* Nb6SnPb in Pm-3: r²SCAN highest zone-centre vibration of the computed cell 197.1 cm⁻¹, energy of mixing from Nb3Sn and Nb3Pb in the Pm-3n structure -1.455 meV/atom
* Al2Cu in C2/m, (100) facet, film thickness 15.9 Å: PET-MAD-S 1.6 (machine-learned potential) surface energy 1.29 J/m2
* ordered Ga0.25Al0.75N in R-3m: SevenNet-0 (machine-learned potential) energy of formation -0.99 eV/atom
* GaBP2 in R3m, neutral vacant gallium site (Va_Ga), relative to the pure elements, supercell of 28 atoms: GGA-PBEsol defect formation energy 1.90 eV
* WMoS2Te2 in Pm, sheet, 1 layer: PBE+D3(BJ) energy of formation -0.44 eV/atom
* NbPO5 in P4/nmm, (100) surface, 12.9 Å film: SevenNet-0+D3(BJ) (machine-learned potential) surface energy 1.25 J/m2
* fcc Ni, substitutional cadmium impurity (Cd_Ni), 1 of 27 replaced: GGA-PBEsol lattice constant a 3.496 Å, mean distance from the doped site to its 12 nearest neighbours 2.528 Å, change in volume per atom 2.795 %
* Cu2NiSn in Pmmn: GGA-PBEsol density of states within about 0.2 eV of the Fermi level 0.416 states/eV per atom
* 1T-SnSSe, nanosheet, 1-layer slab: HSE06@PBE computed band gap 1.59 eV; vs measured: SnSSe (alloy, P-3m1): band gap 1.59 eV (nanostructure, diffuse reflectance)
* Cs2PdC2 in P-3m1, boron incorporated on the carbon sublattice (B_C), 1 of 12 replaced: r2SCAN+D3(BJ) (remark: doubtful: it includes the strain energy of another functional's geometry) substitution energy 1.62 eV
* rhombohedral BiI3: PBE+D3(BJ) volume 42.2 Å³/atom; vs measured: volume 42.23 Å³/atom (diffraction)
* Ag5Pb2O6 in P-31m, aluminum incorporated on the lead sublattice (Al_Pb), 25% Al substitution: r²SCAN density of states within about 0.4 eV of the Fermi level 0.065 states/eV per atom